DFT results

We ran PBEsol on NbMoO4 (C2/m) and found that its volume is 11.1 A^3/atom.
When GaAlN₂ (P3m1, #156) (+1.5% [11̄00] uniaxial strain, lateral dimensions fixed) is calculated with WC, the theoretical minimum vertical band gap is 2.656 eV.
We ran AM05 on BaSrHf₂O₆ (P4/mmm, #123) (+1.6% [100] uniaxial strain, lateral dimensions fixed) and found that its elastic strain energy is 3.837 meV atom⁻¹ and its longitudinal stress in uniaxial tension (+) or compression (−) is 5.261 GPa.
We ran r2SCAN on Al₂Zr₂O₇ (C2/m, #12) and found that its theoretical minimum vertical band gap is 4.112 eV.
When NbRu (P4/mmm, #123) is calculated with LDA, the electronic DOS in a window of about ±0.2 eV centered on the Fermi energy is 1.138 states/eV per atom and the average electron speed at the Fermi level is 4.786 10⁵ m/s.
We ran PBE+SOC on fcc Ir (Fm-3m) and found that its electronic DOS in a window of about ±0.2 eV centered on the Fermi energy is 0.981 states/eV per atom and its average electron speed at the Fermi level is 6.880 10⁵ m/s.
We ran TPSS on Pb₂TiSnO₆ (Amm2, #38) (+1.2% shear deformation between [010] and [001]) (remark: doubtful: the cells may differ in a second way, such as a distortion that only some of them made, so their differences needn't come from the stated change) and found that its theoretical minimum vertical band gap is 2.283 eV.
When Ni₁₁Ge₂Te₄ (P4mm, #99) (under 2 GPa) is calculated with rVV10, the ΔV/V0 is -2.569 %.
Experiment gives Mo0.5W0.5S2 (alloy, 2H, P63/mmc) at ambient pressure a smallest direct gap of 1.94 eV (80 K, reflectance spectroscopy). When WMoS4 (P-6m2) (at 4 GPa) is calculated with BLYP, the theoretical minimum vertical band gap is 1.651 eV.
We ran PBE+U on BaCr2F8 (I422) and found that its largest single-site spin moment (m_max) is 2.950 μB.
We ran HSE06 on La₅LuO₉ (R3, #146) and found that its theoretical band-gap energy is 5.44 eV.
We ran PBE on MgZn₅O₆ (Cm, #8) (+1.2% strain applied along the [100] axis) and found that its longest Mg bond length in the first coordination shell is 1.999 Å and its mean ε_trans is -0.413 %.